Computed values

FeTeCl7 (P1), at 4 GPa by rev-vdW-DF2 => highest spin magnetic moment among all atomic sites 3.637 μ_B
CuSiO3 (Pmma), -0.8% biaxial strain in the (001) plane by rev-vdW-DF2 (remark: not the ground state) => highest spin magnetic moment among all atomic sites 0.633 μ_B, E_strained − E_unstrained 0.875 meV atom⁻¹, mean in-plane normal stress in the tension-positive convention -1.375 GPa
Sr2CuWO6 (C2/m) by HSE => highest spin magnetic moment among all atomic sites 0.774 μ_B; vs observed: Sr2CuWO6 (I4/m): ordered moment = 0.57 μB (for Cu, at 3 K, by neutron diffraction, on a powder)
OsCl4 (Cmmm), (001)-plane biaxial strain: +1% by r2SCAN+D3(BJ) => highest spin magnetic moment among all atomic sites 1.423 μ_B, E_strained − E_unstrained 0.118 meV atom⁻¹, mean in-plane normal stress in the tension-positive convention 0.321 GPa
Hf2VS4Se2 (P3m1), using the Mo2VS4Se2 cell parameters by HSE06+D3(BJ) => highest spin magnetic moment among all atomic sites 1.234 μ_B
PrSCl (P4/nmm) by PBEsol+SOC => highest spin magnetic moment among all atomic sites 1.881 μ_B, largest magnitude of the atomic orbital moment μL 1.525 μ_B
SrCu3V4O12 (C2/m) by r²SCAN => highest spin magnetic moment among all atomic sites 0.970 μ_B
Cu2CoCrO4 (P-3m1), spins up-up-down by HSE => highest spin magnetic moment among all atomic sites 2.871 μ_B, total energy with respect to the solution started from parallel spins -0.001 meV per Cr atom
CrSCl (P3m1), at a pressure of 2 GPa by r2SCAN+rVV10 => highest spin magnetic moment among all atomic sites 3.071 μ_B
FePd3B4 (Pmm2), spins 120° spiral by GGA-PBEsol => highest spin magnetic moment among all atomic sites 1.278 μ_B
MgMnTeO6 (P312) by DD-r2SCANH (remark: not the ground state) => highest spin magnetic moment among all atomic sites 2.910 μ_B
Mo2TaVSe8 (Pmm2) by HSE12s => highest spin magnetic moment among all atomic sites 1.649 μ_B